HSE06@PBE run on monoclinic InGa2AlO6 (Cm, #8) finished: calculated band-gap energy = 3.70 eV
r2SCAN run on NaAgO (F-43m), (110) surface, 4.0 Å film (remark: doubtful: it includes the strain energy of another functional's geometry) finished: specific surface energy = 0.50 J/m2
r2SCAN run on rhombohedral ZrNb3C4 (R-3m, #166), Hf replacing Zr (HfZr), sublattice concentration 1/4 finished: electronic density of states near the Fermi level (within about 0.4 eV) = 0.320 states/eV per atom
rSCAN run on monoclinic Li6LaYBi4 (P2/m, #10), Se replacing Bi (SeBi) (next to 2 La, 7 Li and 1 Y), sublattice concentration 1/8 (remark: doubtful: it includes the strain energy of another functional's geometry) finished: substitution energy E_sub = -1.24 eV
PBE+D3(BJ) run on hexagonal Ca2Cl3Br (P-6m2, #187), (11-20) surface, 7.1-Å-thick slab finished: calculated min. direct gap = 4.157 eV
MACE-MPA-0 (machine-learned potential) run on monoclinic ZnSiO3 (zinc metasilicate) (C2/m, #12) finished: average volume per atom = 9.9 Å³ per atom [expt.: ZnSiO3 (C2/c): volume = 11.05 Å³/atom (diffraction)]
PBEsol run on tetragonal NbS2 (niobium disulfide) (P42/mnm, #136), (001) surface, 8.2-Å-thick slab finished: mean NN distance = 2.362 Å, geometric slab thickness excluding atomic radii = 6.871 Å, min. internuclear distance = 2.259 Å
HSE06@PBE run on tetragonal Cs2HgO2 (I4/mmm, #139), (110) surface, 9.6-Å-thick slab finished: calculated band-gap energy = 3.56 eV
PBEsol run on InAlAsP (Pmm2), neutral Al-on-As antisite, 32-atom cell finished: average displacement of first-nearest-neighbor atoms away from the defect site = 0.033 Å, maximum host-atom displacement = 0.315 Å
PBEsol run on rhombohedral Li3Ga2 (R-3m, #166) finished: E_form = -0.32 eV per atom
PBE run on tetragonal Sc3In2N5 (I4/mmm, #139) finished: average volume per atom = 12.2 Å³ per atom
PBEsol run on ZnSiN2 (P3m1), Cu substituting for Zn, 1 in 9 (remark: doubtful: the moment doesn't fit the electron count, so bands are partly filled on this k-mesh) finished: net spin magnetization integrated over the cell = 0.838 Bohr magnetons, highest spin magnetic moment among all atomic sites = 0.262 Bohr magnetons
r2SCAN+D3(BJ) run on cubic Li6CdBr8 (Fm-3m, #225) finished: m_e* = 0.39 m₀
MEAM (force field) run on B2 cobalt aluminide (Pm-3m, #221), (110) surface, 12.0-Å-thick slab finished: specific surface energy = 1.77 J/m2
PBE+D3(BJ) run on LaOI (P4/nmm) finished: lattice parameter a = 4.141 Å, unit cell dimension c = 9.002 Å, ρ = 6.064 g/cm3, mean NN distance = 2.749 Å, mean bond length at the La site for 4-fold coordination = 2.389 Å [expt.: a = 4.144, c = 9.126 Å]
MACE-MPA-0 (machine-learned potential) run on trigonal SnGeSe4 (P-3m1, #164), neutral missing Se atom (VSe) (next to 3 Sn), 24-atom cell, chemical potentials of the pure elements (remark: doubtful: it includes the strain energy of another functional's geometry) finished: formation energy = 1.01 eV
PBE run on monoclinic GaAl3N4 (Cm, #8) finished: E_form = -1.17 eV per atom
PBE run on rhombohedral CdHgS2 (R3m, #160), (11-20) surface, 6.3-Å-thick slab finished: specific surface energy = 0.29 J/m2
HSE06@PBE run on rhombohedral GeSiO3 (R-3, #148), 2D slab, 1L nanosheet finished: calculated band-gap energy = 5.50 eV
PET-OMat-S (machine-learned potential) run on D019 NbCo3 finished: average volume per atom = 12.1 Å³ per atom
PBEsol run on rhombohedral Sn2SeO3 (R-3m, #166), P replacing Se (PSe), sublattice concentration 1/4 finished: substitution energy E_sub = 2.26 eV
PBEsol run on rhombohedral ZnSiP2 (zinc silicon phosphide) (R3m, #160), (11-20) surface, 5.7-Å-thick slab finished: mean NN distance = 2.233 Å, geometric slab thickness excluding atomic radii = 4.472 Å, min. internuclear distance = 2.167 Å
PBE run on hexagonal LaAuGe (P63mc, #186), neutral missing La atom (VLa), 24-atom simulation cell finished: electronic density of states near the Fermi level (within about 0.4 eV) = 0.451 states/eV per atom
PBE run on monoclinic SnSiO4 (P21, #4), (100) surface, 13.9-Å-thick slab finished: specific surface energy = 0.34 J/m2